formula; space group; case; observed; method; calculated energy gap [eV]
WMoS2Se2; P3m1; +1.5% biaxial strain in the (0001) plane; WMoS2Se2 (alloy, P63/mmc): optical gap = 1.74 eV (nanostructure, UV-Vis absorbance); PBE0; 1.73
SnGe2O6; C2, #5; (001) plane strained biaxially by -2.4%; -; DFT (r2SCAN); 3.27
Ba2PdO3; Immm; +3% biaxial strain in the (001) plane, other dimensions held; -; DFT (r2SCAN); 0.21
Ga3AlIn2N6; P31m, #157; uniaxial strain ε = +3% along [1-100]; -; HSE06@PBE; 2.25
10H-silicon carbide; P3m1, #156; at a pressure of 10 GPa; SiC (phase not stated) at ambient pressure: band gap = 2.3 eV (298 K, one of two polymorphs); GLLB-SC; 3.36
NaAgIBr; R3m, #160; -; -; rSCAN; 2.50
SnSiO4; Cmmm, #65; (100) plane strained biaxially by +1.6%; -; HSE06@PBE; 3.38
W3Ag; P2/m, #10; at a pressure of 7.5 GPa; -; rev-vdW-DF2; 0.00
AgGaSi; F-43m, #216; -; -; PW91; 0.00
GeSi14C; P3m1; +1.6% uniaxial strain along [11-20], other dimensions held; -; DFT (r2SCAN); 0.00
tetragonal BaO2; I4/mmm; +1.8% shear strain between [001] and [100]; -; PBE0@PBE; 4.75
CdZnW2O8; P2, #3; under +4.5% shear between [001] and [010]; -; HSE06@PBE; 4.70
MnCuCd2; P4/mmm; -; -; DFT-PBEsol; 0.00
GeSiCSn; Pmm2; -; -; DFT-PBEsol; 0.00
C3Si5; Cm, #8; -; -; DFT-PBE; 0.00
Si2CN4; Aea2, #41; -; -; DFT-PBE; 4.33
HfPtSi2; Pmc2_1, #26; (010) plane strained biaxially by -2.4%; -; PBE+SOC; 0.00
Sr2MgGe2O7; P-421m; -; -; HSE06@PBE; 5.47
PbCdSTe; R3m, #160; -; -; hybrid DFT (HSE06); 0.82
lead telluride (PbTe); Fm-3m, #225; -; band gap = 0.3 eV (approximate); HSEsol; 0.95
Li2GeMoO6; R-3, #148; under +1.5% shear between [11-20] and [1-100]; -; HSE06@PBE; 4.00
Cd2GeSiN4; P2_1, #4; -; -; r2SCAN+rVV10; 1.77
wurtzite gallium arsenide; P6_3mc, #186; ε = +3.6% along [0001], all other strain components zero; unstrained GaAs (phase not stated): band gap = 1.4 eV (direct, absorption edge); MS2; 0.42
zinc-blende aluminum antimonide; -; -; band gap = 1.6 eV; HSE06@PBE; 1.75